Computed values

triclinic ordered BiSbSe$_{0.5}$Te$_{2.5}$ (P1), Te$_{Sb}^{0}$ (next to 1 Se and 5 Te), 30-atom cell
functional: LDA
calculated energy gap between occupied and unoccupied states: 0.000 eV

rhombohedral InGaO$_{3}$ (R$\bar{3}$), (0001) surface plane, 9.4 Å film
functional: PBEsol
ionization energy: 6.42 eV

Ga2TeSe (R3m)
functional: HSE06@PBE
calculated bandgap: 0.99 eV
expt.: GaTe0.5Se0.5 (alloy, monoclinic, C2/m): band gap = 1.8 eV (nanostructure, photoluminescence)

rock-salt BaTe (Fm$\bar{3}$m), (110) surface plane, 9.8 Å film
functional: PBE
EA: 1.59 eV
expt.: BaTe (cubic, Fm-3m): electron affinity = 1.43 eV (298 K)